crystal  space group  system  expt.  functional  calculated largest gap near EF [eV]  calculated ε(lowest unoccupied) − ε(highest occupied) [eV]
CdAs2  #98  sodium at the cadmium position, 1 in 8  undoped CdAs2 (I4122): band gap = 1.0 eV (298 K)  hybrid DFT (HSE06)  1.018  0.000
tetragonal VLaO4  #141  -  VLaO4 (monoclinic monazite, P21/c): band gap = 3.5 eV (powder)  hybrid DFT (HSE06)  4.678  4.678
GaAl6As7  I-4m2  neutral As vacancy (site 1 of 4), 28-atom cell  -  hybrid DFT (HSE06)  0.634  0.000
Mg2Pb2S3Se  Pm  neutral Se-on-S antisite (site 3 of 3), 32-atom cell  -  mBEEF  1.230  1.230